Calculated properties

Calculations on Dy2CF2 (P-3m1, trigonal) with HSE yield a largest spin moment on one atom of 4.912 μB.
Calculations on CaNiV2O7 (Pmmn) with r²SCAN yield a largest spin moment on one atom of 1.740 μB.
Calculations on LaMnPO (P4/nmm, tetragonal) (under 4 GPa pressure) with optB88-vdW+U yield a largest spin moment on one atom of 4.116 μB. In the lab, LaMnPO (ZrCuSiAs type tetragonal, P4/nmm) at ambient pressure shows an ordered moment of 3.28 μB (powder, for Mn, neutron diffraction).
Calculations on chromium sesquisulfide (Cr2S3) (R-3, rhombohedral) (+2.4% uniaxial deformation along [0001], cell otherwise fixed) with LDA yield a largest spin moment on one atom of 2.084 μB, an energy relative to the unstrained cell of 3.245 meV/atom and a uniaxial stress, positive in tension of 2.873 GPa. In the lab, unstrained Cr2S3 (β, R-3) shows an ordered moment of 1.82 μB (for Cr, 4.2 K, Cr III site).
With GGA-PBE, we obtain for HfZr2VO8 (Pmm2) a largest spin moment on one atom of 0.878 μB.
Calculations on FeMgO2 (C2/m) with revPBE (remark: not the ground state) yield a largest spin moment on one atom of 3.589 μB.
With r²SCAN, we obtain for Rb4MgCo3F12 (Im-3m, cubic) a largest spin moment on one atom of 2.750 μB.
Calculations on Ba3Fe3In2 (P6_3/mmc, hexagonal) with GGA-PBE yield a largest spin moment on one atom of 2.360 μB.
With GGA-PBEsol, we obtain for TiV2NbO8 (Cmmm, orthorhombic) (remark: doubtful: differences from other cells or methods may come from unequal k-meshes, smearings or other settings) a largest spin moment on one atom of 1.020 μB.
Calculations on CdMnTiO4 (Imma, orthorhombic) with r²SCAN yield a largest spin moment on one atom of 4.460 μB.
With r²SCAN, we obtain for V7FeO12 (Cm) a largest spin moment on one atom of 3.630 μB.
Calculations on HfTi2VO8 (Cmmm, orthorhombic) ((010) plane strained biaxially by -0.8%) with LDA yield a largest spin moment on one atom of 0.795 μB, an energy relative to the unstrained cell of 3.020 meV/atom and a mean in-plane stress, positive in tension of -5.506 GPa.
Calculations on TiVO3 (R-3, rhombohedral) ((0001) plane strained biaxially by +2%) with GGA-PBE (remark: not the ground state) yield a largest spin moment on one atom of 1.565 μB, an energy relative to the unstrained cell of 6.342 meV/atom and a mean in-plane stress, positive in tension of 5.195 GPa.
Calculations on Ta3NiAl2B (Fd-3m, cubic) with GGA-PBE yield a largest spin moment on one atom of 0.000 μB.
Calculations on MnBi2F12 (I-42d, tetragonal) with r²SCAN yield a largest spin moment on one atom of 4.550 μB.
With GGA-PBE, we obtain for TiFeO3 (R3c) a largest spin moment on one atom of 3.288 μB. When TiFeO3 (R-3) is measured, the ordered moment is 4 μB (for Fe, approximate, neutron diffraction).
Calculations on WMoZn12 (R-3m, rhombohedral) ((0001) plane strained biaxially by -3%) with GGA-PBE yield a largest spin moment on one atom of 0.117 μB, an energy relative to the unstrained cell of 24.20 meV/atom and a mean in-plane stress, positive in tension of -7.949 GPa.
With PBE+U, we obtain for Li4Co3AlO8 (R-3m, rhombohedral) a largest spin moment on one atom of 0.000 μB.
With LDA, we obtain for paraelectric hexagonal yttrium manganite (ferromagnetic) a largest spin moment on one atom of 3.636 μB. Experiment gives YMnO3 (hexagonal YMnO3 type, P63cm) an ordered moment of 3.5 μB (for Mn, neutron diffraction).
Calculations on Ba2CrV2O9 (P2_1, monoclinic) with r²SCAN yield a largest spin moment on one atom of 1.130 μB.
Calculations on Tl5CoF8 (R-3m, rhombohedral) with r²SCAN yield a largest spin moment on one atom of 3.190 μB.
With LAK, we obtain for chromium(III) oxide (Cr2O3) (R-3c, rhombohedral) (remark: not the ground state) a largest spin moment on one atom of 2.929 μB. When it is measured, the ordered moment is 2.8 μB (corundum, for Cr, neutron diffraction).
With PBE+U, we obtain for NaNiNbO4 (P4322) a largest spin moment on one atom of 1.820 μB.
Calculations on BiMn2ScO6 (R3, rhombohedral) ((0001) plane strained biaxially by -2.4%) with LDA+U yield a largest spin moment on one atom of 4.350 μB, an energy relative to the unstrained cell of 13.47 meV/atom and a mean in-plane stress, positive in tension of -7.915 GPa.
Calculations on Cs2MnS2 (Ibam, orthorhombic) (+2% uniaxial deformation along [001], cell otherwise fixed) with GGA-PBE yield a largest spin moment on one atom of 4.101 μB, an energy relative to the unstrained cell of 1.894 meV/atom and a uniaxial stress, positive in tension of 0.856 GPa.
With PBE+U, we obtain for K4Na2Co2O5 (P42/mnm) a largest spin moment on one atom of 2.530 μB.
Calculations on perovskite calcium manganite (Pnma, orthorhombic) (AFM, alternating (110) planes) with r²SCAN yield a largest spin moment on one atom of 2.703 μB and an energy relative to the ferromagnetic start of -34.51 meV per Mn atom. Experiment gives CaMnO3 (perovskite, Pnma) an ordered moment of 2.6 μB (for Mn, neutron diffraction).
With r²SCAN, we obtain for Li5CrGe2O8 (C2, monoclinic) a largest spin moment on one atom of 2.820 μB.
Calculations on Li3MnB3O7 (P-1, triclinic) with r²SCAN yield a largest spin moment on one atom of 4.560 μB.
Calculations on BiFePbO5 (C2/m, monoclinic) with r²SCAN yield a largest spin moment on one atom of 3.920 μB.
With PBE0, we obtain for TiFeCl6 (R3, rhombohedral) a largest spin moment on one atom of 3.602 μB.
Calculations on Cu2FeGeSe4 (I-42m, tetragonal) (cell parameters taken from Cu2FeSnSe4) with r2SCAN+rVV10 yield a largest spin moment on one atom of 3.353 μB.